Crystal, Space group, Case, Theory, Remark, Result, measured
Au2Cu3InSn6, R-3, "(11-20) face, 3.7 Å thick", hybrid DFT (HSE06), doubtful, work function 4.39 eV, -
ordered Ta0.25Nb0.75Mo, P2/m, -, hybrid DFT (HSE06), -, density of states within about 0.4 eV of the Fermi level 0.602 states/eV per atom, -
In3Ga3P5As, Pm, -, DFT (r2SCAN), -, lattice constant a 6.996 Å; lattice constant b 4.034 Å; lattice constant c 9.933 Å, -
Ca3MgPd8, R3m, -, DFT (r2SCAN), -, density of states within about 0.4 eV of the Fermi level 0.540 states/eV per atom, -
ordered Na0.125Li0.875, Im-3m, -, mBEEF, -, volume 20.8 Å³/atom, -
CoCrP2, P2_1/m, "(001) face, 5.8 Å thick", DFT (r2SCAN), -, surface energy 1.70 J/m2, -
NbSn3S8, P3m1, "point defect I_S (site 3 of 8), site fraction 1/24", DFT (LDA), -, density of states within about 0.4 eV of the Fermi level 0.298 states/eV per atom, -
ε-Ti2N, P42/mnm, "(110) surface, 6.9 Å film", hybrid DFT (HSE06), doubtful: it includes the strain energy of another functional's geometry, surface energy 2.61 J/m2, -
Sr2Ir3AuGa4, C222, "point defect Ge_Ga (site 1 of 3), site fraction 1/12", BEEF-vdW, -, density of states within about 0.4 eV of the Fermi level 0.489 states/eV per atom, -
Hf2N2O, C2/m, "(100) face, 11.1 Å thick", DFT (r2SCAN), -, electron affinity 2.66 eV, -
LaYPt2, Amm2, "(010) surface, 5.7 Å film", r2SCAN+D3(BJ)-ATM, -, density of states within about 0.2 eV of the Fermi level 0.748 states/eV per atom, -
MgCu2In, Fm-3m, "(110) face, 11.1 Å thick", PET-OMat-S (machine-learned potential), -, surface energy 0.86 J/m2, -
Au3Ag2In, P2/m, "(001) surface, 19.2 Å film", hybrid DFT (HSE06), -, calculated band gap 0.00 eV, -
Zr4PtAg, P4/mmm, "point defect Cu_Pt, site fraction 1/4", PET-OMat-S (machine-learned potential), -, substitution energy 1.74 eV, -
palladium, -, "point defect Zr_Pd, site fraction 1/27", MS-PBEl, doubtful: it includes the strain energy of another functional's geometry, substitution energy -4.09 eV, -
Mg2Y3Au3Zn, Amm2, "(010) face, 6.5 Å thick", DFT (PBEsol), -, work function 3.31 eV, -
wolframite-type nickel molybdate, -, -, DFT (r2SCAN), not the ground state, largest spin moment on one atom 1.649 μB, "NiMoO4 (C2/m): ordered moment = 1.62 μB (for Ni, 1.5 K, neutron powder diffraction)"
MgPb2Sn2Se5, Imm2, "(010) face, 12.0 Å thick", TASK, -, electron affinity 2.68 eV, -
iron dinitride, Pnnm, "(010) face, 4.6 Å thick", TM, -, density of states within about 0.2 eV of the Fermi level 0.426 states/eV per atom; spin polarisation near the Fermi level -7.96 %; largest spin moment on one atom 1.516 μB, -
NbIrCu4, F-43m, "point defect V_Ir^{0}, supercell size: 24 atoms, reference: pure elements", r2SCAN+SOC, -, defect formation energy 3.62 eV, -
Zr3RhPd2Al3, P-62m, "(10-10) face, 18.5 Å thick", BEEF-vdW, -, work function 3.90 eV, -
Na3LiCa4Tl4Sn4, P-43m, -, TASK, -, calculated band gap 0.44 eV, -
TiGa2, -, "slab model of the (001) surface, approximately 12 Å thick, with In on the outermost Ga sites", hybrid DFT (HSE06), -, density of states within about 0.2 eV of the Fermi level 0.318 states/eV per atom, -
zinc titanium nitride, Pna2_1, "(010) face, 6.5 Å thick", hybrid DFT (HSE06), -, electron affinity 2.17 eV, -